rev-vdW-DF2 gives the (100) surface of K3PtO2 in P42/mnm (6.3 Å film) a calculated band gap of 0.00 eV.

PBE+D3(BJ) predicts that the beta-Ge3N4(0001) surface in P6_3/m (4.6 Å thin film) has a calculated band gap of 0.48 eV.

rev-vdW-DF2 gives the half-Heusler HfNiSi(110) surface (4.0 Å thin film) a calculated band gap of 0.21 eV.

HSE06 predicts that sulvanite Cu3NbSe4 in P-43m has a calculated band gap of 2.27 eV. In experiments on it, the optical gap is 2.17 eV (from a Tauc plot for direct transitions, at an unstated temperature, by diffuse reflectance, on a powder).

revPBE predicts that the TiSi2-type TiGe2(100) surface (6.2 Å thin film) has a calculated band gap of 0.00 eV. In the lab, bulk TiGe2 (Fddd) shows a band gap of 0 eV (metallic, no gap).

PBE predicts that monoclinic Ti2N2O in Cc has a calculated band gap of 1.47 eV.

PBE predicts that the monoclinic Ir2Al9(001) surface in P2_1/c (4.4 Å thin film) has a calculated band gap of 0.00 eV.

HSE06@PBE gives the trigonal MgZnSSe(11-20) surface in P3m1 (16.1 Å thin film) a calculated band gap of 3.13 eV.

PBEsol gives orthorhombic CoMnP2 in Pmn2_1 a calculated band gap of 0.00 eV.

PBE0@PBE predicts that the orthorhombic LiGaS2(010) surface in Pna2_1 (7.9 Å thin film) has a calculated band gap of 4.79 eV. Experimentally, bulk LiGaS2 (Pna21) has a band gap of 4.15 eV.

PBE predicts that the (11-20) surface of CdHgTe2 in P3m1 (9.2 Å film) has a calculated band gap of 1.25 eV.

PBE0 gives rhombohedral InSc2AlO6 in R3 a calculated band gap of 6.23 eV.